First-principles data

At the r²SCAN level, orthorhombic LiZn2BO4 (space group Pmn2_1) shows a magnetic moment per atom of 0.0 μB/atom.
According to HSE, Si3N4 (space group P2/m) has a calculated smallest valence-to-conduction band separation at the same k-point of 5.03 eV. In experiments on Si3N4 (c (cubic), Fd-3m), the band gap is 4.8 eV.
According to PBEsol+DMFT at 600 K, monoclinic PbMn2O3 (space group C2/c) (double counting: following, kelvin: 600) has a magnetic-ion share of the DMFT DOS at the gap edge where that share is smaller (0 if gapless or if a wide band sets the gap) of 5 % and a DMFT average long-lived local moment per Mn atom of 4.8 Bohr magnetons.
At the r²SCAN level, NaEuAs (space group P-62m) shows a mass density of 5.36 g/cm^3, an E_hull (compound itself excluded from the hull) of 2 meV atom⁻¹, a cohesive energy per atom of 3.08 eV atom⁻¹ and a total DOS at the Fermi energy of 0.04 per eV per atom.
According to r²SCAN, CaMgSe2 (space group R-3m) has a formation enthalpy of -1.9 eV atom⁻¹.
According to r²SCAN, orthorhombic CaPbMnO4 (space group Aea2) has a V/N of 12 Å^3/atom.
At the HSE level, LiClO4 (space group F-43m) shows a calculated smallest valence-to-conduction band separation at the same k-point of 7.80 eV.
According to GGA-PBE, orthorhombic LaNiIn4 (space group Cmcm) has a mass density of 7.71 g/cm^3, an E_hull (compound itself excluded from the hull) of -14 meV atom⁻¹, a cohesive energy per atom of 3.44 eV atom⁻¹ and a total DOS at the Fermi energy of 0.43 per eV per atom.
According to r²SCAN, cubic Ca2PtAu (space group Fm-3m) has a V/N of 22 Å^3/atom.
According to r²SCAN, RbInSn2Se6 (space group P1) has a V/N of 33 Å^3/atom.
According to r2SCAN linear response, Monte Carlo, KMnFeF6 (space group Pmmm) has a Néel point calculated by the linear-response method of 427 K.
According to r2SCAN+U+rVV10, SrFeScO4 (space group C2/m) has a V/N of 12 Å^3/atom.
According to GGA-PBE, hexagonal NaCaSbO3 (space group P6_3) has a magnetic moment per atom of 0.0 μB/atom.
At the r²SCAN level, triclinic Ca16Pd3SnO24 (space group P-1) shows a mass density of 4.31 g/cm^3, an E_hull (compound itself excluded from the hull) of 26 meV atom⁻¹ and a cohesive energy per atom of 5.27 eV atom⁻¹.
According to r²SCAN, trigonal KLiSiF6 (space group P312) has a mass density of 2.57 g/cm^3, an E_hull (compound itself excluded from the hull) of 9 meV atom⁻¹ and a cohesive energy per atom of 4.77 eV atom⁻¹.
At the r²SCAN level, tetragonal TiFe2 (space group I4/mmm) shows a maximum local magnetic moment of 2.56 Bohr magnetons, a net magnetization of 1.05 T and a magnitude of the spin polarisation P at the Fermi energy of 36 %. In experiments on TiFe2 (P63/mmc), the ordered moment is 1.4 μB (for Fe, the largest, on the 6h site, at 4 K).